DFT results

[our DFT code (r²SCAN, Freysoldt)] HfO2 at Δμ(O) = −4.5 eV with an atom missing from a fourfold-coordinated site adjacent to yttrium: depth of the first electron = 2.03 eV, correlation energy U = 0.662 eV
[r²SCAN+D4] rhombohedral silicon monotelluride (SiTe) (#166): formation energy = 0.06 eV/atom
[an estimate of Eu²⁺'s light (r²SCAN+U ΔSCF and a learned potential's force constants)] orthorhombic Ba1 Ca1 S4 Si1 (#62): estimated Stokes shift of Eu²⁺ = 0.42 eV, estimated width of Eu²⁺'s emission band at 300 K = 253 meV
[our DFT code (PBEsol)] MoS2: monolayer MoS2 with 1 Cl and 1 H added, and 1 S removed, structure df49df: energy from the start = -1.22 eV
[r²SCAN] orthorhombic Mg1 Rh1 Sb1 (#62): net magnetic moment = 0.00 μB/atom
[VASP (PBEsol)] diamond (C), doped with 10^18.5 cm⁻³ B, grown at 1700 °C with 10^−1 bar of hydrogen, annealed at 600 °C (remark: hydrogen from H2 or its compound with the anion, whichever gives it the lower chemical potential; an upper limit): log10 of the compensating charge per cm³ = 12
[r²SCAN] monoclinic Al6 C4 Mg1 O4 Si1 (#6): formation energy = -1.48 eV/atom
[r²SCAN+rVV10] orthorhombic gadolinium oxybromide (GdOBr) (#59): largest atomic moment = 6.85 μB, magnetisation = 0.00 T, lead of parallel spins over the best other order = -5 meV per magnetic atom